{"compound": "rhombohedral In2PSb", "space_group": "No. 160", "method": "GGA-PBE", "remark": "without LO-TO splitting", "ω_max(Γ) [cm⁻¹]": 282}
{"compound": "tetragonal SnCuO2", "space_group": "No. 129", "method": "DFT-LDA", "remark": "without LO-TO splitting", "ω_max(Γ) [cm⁻¹]": 581}
{"compound": "orthorhombic Mg3ZnO4", "space_group": "No. 65", "system": "-2.4% axial strain in the [010] direction", "method": "GGA-PBE", "remark": "doubtful; without LO-TO splitting", "ω_max(Γ) [cm⁻¹]": 559}
{"compound": "rhombohedral CdZnSn2O6", "space_group": "No. 146", "method": "MACE-MPA-0 (machine-learned potential)", "remark": "without LO-TO splitting", "ω_max(Γ) [cm⁻¹]": 585}
{"compound": "trigonal Ni2In3", "space_group": "No. 164", "system": "(0001) in-plane biaxial strain of +1%", "method": "PET-OMat-S (machine-learned potential)", "remark": "without LO-TO splitting", "ω_max(Γ) [cm⁻¹]": 213}
{"compound": "rhombohedral Cu3TeS3Cl", "space_group": "No. 160", "system": "(10-10) biaxial strain, ε∥ = -2.4%, ε⊥ = 0", "method": "GGA-PBE", "remark": "without LO-TO splitting", "ω_max(Γ) [cm⁻¹]": 348, "experiment": "unstrained Cu3TeS3Cl (R3m): highest zone-centre phonon = 359 cm⁻¹ (powder, Raman)"}
{"compound": "tetragonal SrPbSi2O6", "space_group": "No. 123", "method": "GGA-PBE", "remark": "without LO-TO splitting", "ω_max(Γ) [cm⁻¹]": 658}
{"compound": "Sr2ZrTiO6", "space_group": "I4/m", "system": "-0.5% uniaxial strain along [001]", "method": "GGA-PBEsol", "remark": "without LO-TO splitting", "ω_max(Γ) [cm⁻¹]": 812}
{"compound": "trigonal Si2CGe", "space_group": "No. 156", "system": "-3.6% strain along [0001], no Poisson relaxation", "method": "GGA-PBEsol", "remark": "without LO-TO splitting", "ω_max(Γ) [cm⁻¹]": 759}
{"compound": "2H-copper gallium oxide", "space_group": "No. 194", "method": "GGA-PBEsol", "remark": "without LO-TO splitting", "ω_max(Γ) [cm⁻¹]": 749, "experiment": "CuGaO2 (rhombohedral delafossite, R-3m): highest zone-centre phonon = 729 cm⁻¹ (Raman spectroscopy)"}
{"compound": "orthorhombic In2GaAsSb2", "space_group": "No. 44", "system": "(010) biaxial strain, ε∥ = +3.6%, ε⊥ = 0", "method": "r²SCAN", "remark": "without LO-TO splitting", "ω_max(Γ) [cm⁻¹]": 202}
{"compound": "Sm-type lithium", "system": "+1% axial strain in the [0001] direction", "method": "PET-MAD-S 1.6 (machine-learned potential)", "remark": "without LO-TO splitting", "ω_max(Γ) [cm⁻¹]": 267}
{"compound": "rhombohedral BaAl2ZrO6", "space_group": "No. 155", "method": "rigid-ion Morse (force field)", "remark": "without LO-TO splitting", "ω_max(Γ) [cm⁻¹]": 866}
{"compound": "hexagonal K5AgSe3", "space_group": "No. 189", "method": "PET-MAD-S 1.6 (machine-learned potential)", "remark": "without LO-TO splitting", "ω_max(Γ) [cm⁻¹]": 172}
{"compound": "orthorhombic Ag6GaSb", "space_group": "No. 25", "method": "PET-OMAD-S (machine-learned potential)", "remark": "without LO-TO splitting", "ω_max(Γ) [cm⁻¹]": 164}
{"compound": "Ga2AlN3", "space_group": "P3m1", "system": "+1.5% biaxial strain in the (0001) plane", "method": "GGA-PBEsol", "remark": "without LO-TO splitting", "ω_max(Γ) [cm⁻¹]": 734}
{"compound": "TiO2", "space_group": "P3221", "system": "+1.2% biaxial strain in the (11-20) plane", "method": "GGA-PBEsol", "remark": "without LO-TO splitting", "ω_max(Γ) [cm⁻¹]": 971, "experiment": "unstrained TiO2 (rutile, P42/mnm): highest zone-centre phonon = 826 cm⁻¹ (Raman-active B2g mode)"}
{"compound": "rhombohedral MgCuO2", "space_group": "No. 166", "method": "PET-OMat-S (machine-learned potential)", "remark": "without LO-TO splitting", "ω_max(Γ) [cm⁻¹]": 480}
{"compound": "hexagonal WNb2CN2", "space_group": "No. 187", "method": "MACE-MPA-0 (machine-learned potential)", "remark": "without LO-TO splitting", "ω_max(Γ) [cm⁻¹]": 567}
{"compound": "MoSi2-type Cr2Al", "method": "CHGNet 0.3.0 (machine-learned potential)", "remark": "without LO-TO splitting", "ω_max(Γ) [cm⁻¹]": 322}
{"compound": "wurtzite SiGe", "space_group": "P63mc", "system": "-1% uniaxial strain along [1-100]", "method": "PET-MAD-S 1.6 (machine-learned potential)", "remark": "without LO-TO splitting", "ω_max(Γ) [cm⁻¹]": 415, "experiment": "Si0.5Ge0.5 (diamond-type random alloy, Fd-3m): highest zone-centre phonon = 490 cm⁻¹ (film, 300 K, Raman scattering)"}
{"compound": "trigonal ZnGe2SiO5", "space_group": "No. 156", "method": "rVV10", "remark": "without LO-TO splitting", "ω_max(Γ) [cm⁻¹]": 685}
{"compound": "rutile-type ZrO2", "space_group": "P42/mnm", "method": "GGA-PBE", "remark": "without LO-TO splitting", "ω_max(Γ) [cm⁻¹]": 749, "experiment": "ZrO2 (monoclinic, P21/c): highest zone-centre phonon = 757 cm⁻¹ (highest Raman-active mode, Raman spectroscopy)"}
{"compound": "corundum-type rhodium(III) oxide", "method": "PET-OMat-S (machine-learned potential)", "remark": "without LO-TO splitting", "ω_max(Γ) [cm⁻¹]": 595}
{"compound": "NaCl-type vanadium monoxide", "method": "PET-OMAD-S (machine-learned potential)", "remark": "without LO-TO splitting", "ω_max(Γ) [cm⁻¹]": 250}
{"compound": "rhombohedral zinc germanium nitride (ZnGeN2)", "space_group": "No. 160", "system": "constrained to the ZnSiN2 lattice", "method": "optB88-vdW", "remark": "without LO-TO splitting", "ω_max(Γ) [cm⁻¹]": 815, "experiment": "unstrained ZnGeN2 (Pna21): highest zone-centre phonon = 785.9 cm⁻¹ (single crystal, polarized micro-Raman)"}
{"compound": "SnZn2PSb", "space_group": "P4mm", "method": "PET-OMat-S (machine-learned potential)", "remark": "without LO-TO splitting", "ω_max(Γ) [cm⁻¹]": 200}
{"compound": "CuAuSn8", "space_group": "C222", "method": "PET-OMat-S (machine-learned potential)", "remark": "without LO-TO splitting", "ω_max(Γ) [cm⁻¹]": 151}
{"compound": "hexagonal ScAl2N3", "space_group": "No. 186", "method": "r²SCAN", "remark": "without LO-TO splitting", "ω_max(Γ) [cm⁻¹]": 840}
{"compound": "hexagonal MoSSe", "space_group": "No. 187", "system": "-0.5% axial strain in the [0001] direction", "method": "PBE+D3(BJ)", "remark": "without LO-TO splitting", "ω_max(Γ) [cm⁻¹]": 456, "experiment": "MoSSe (P3m1): highest zone-centre phonon = 442 cm⁻¹ (film, 1 layer, 10 K, Raman)"}
{"compound": "Al3PAs2", "space_group": "P3m1", "method": "GGA-PBE", "remark": "without LO-TO splitting", "ω_max(Γ) [cm⁻¹]": 418}
{"compound": "spinel cadmium indate", "space_group": "No. 227", "method": "PET-OMat-S (machine-learned potential)", "remark": "without LO-TO splitting", "ω_max(Γ) [cm⁻¹]": 563}